First-principles data

Crystal, Symmetry, Method, Calculated least direct gap [eV], observed
ε-FeSi, P213, r2SCANh, 0.38, "smallest direct gap = 0.07 eV (cubic FeSi (B20), single crystal, 7 K, spectroscopic ellipsometry)"